We ran PBEsol on nickel monoaluminide (R-3m, #166) ((0001) plane strained biaxially by +3%) and found that its density of electronic states g(E) within roughly 0.2 eV on either side of the Fermi level is 0.385 states/eV per atom, its average Fermi velocity is 6.663 10⁵ m/s, its strain energy per atom is 18.31 meV atom⁻¹ and its avg. in-plane stress (+ = tension) is 7.673 GPa.

We ran PBE+D3 on magnesium phosphide (Pn-3m, #224) and found that its volume per atom is 21.7 Å³ per atom. As measured, Mg3P2 (Pn-3m) has a volume of 20.75 Å³/atom (diffraction).

When YSc2InN4 (I-4m2) is calculated with PBEsol, the density is 5.884 g/cm3, the avg. NN distance rNN is 2.237 Å, the a-axis length is 4.624 Å, the unit cell dimension c is 9.232 Å and the average nearest-neighbor distance at the 6-coordinate In site is 2.349 Å.

We ran PBE on TiMoCN (P3m1, #156) (-0.5% [0001] uniaxial strain) and found that its volume per atom is 10.3 Å³ per atom.

When Al3InN4 (Pm-3m, #221) is calculated with LDA, the lowest Γ-point phonon frequency excluding acoustic modes (imaginary reported as negative) is 189.9 cm⁻¹.

When InAlSb2 (R3m, #160) is calculated with PBEsol, the volume per atom is 31.9 Å³ per atom.

We ran PET-MAD-S 1.6+D3(BJ) (machine-learned potential) on hafnium diselenide (Pa-3, #205) and found that its bulk modulus K is 101 GPa.

We ran GLLB-SC on Zn4SSe2Te (Pmm2, #25) (-1% [100] uniaxial strain) and found that its effective mass of electrons is 0.14 m₀.

When titanium orthosilicate (F-43m, #216) (P = 4 GPa) is calculated with BLYP, the effective mass of electrons is 3.57 m₀.

When TlAu7O4 (C2/m, #12) is calculated with r2SCAN, the volume per atom is 19.0 Å³ per atom.

We ran PET-OMat-S+D3(BJ) (machine-learned potential) on TiSnS3Se (P3m1, #156) and found that its lowest Γ-point phonon frequency excluding acoustic modes (imaginary reported as negative) is -33.09 cm⁻¹.

We ran PBE on Ta3Ti2WN6 (P3) (+2.4% biaxial strain in the (0001) plane) and found that its volume per atom is 11.5 Å³ per atom.

We ran LDA on CsRbSnI6 (F-43m, #216) (remark: doubtful: it includes the strain energy of another functional's geometry) and found that its heat of formation is -1.23 eV per atom.

When Cd6S3SeTe2 (P3m1, #156) (-1.5% [11-20] uniaxial strain) is calculated with PBEsol, the calculated band gap is 0.00 eV.

We ran r2SCAN on bridgmanite (magnesium metasilicate) and found that its heat of formation is -2.87 eV per atom. As measured, MgSiO3 (Pnma) has a formation enthalpy of -1450 kJ/mol (perovskite, 298 K).

When V2Al (P42/mnm) is calculated with PBEsol, the density of electronic states g(E) within roughly 0.4 eV on either side of the Fermi level is 1.010 states/eV per atom.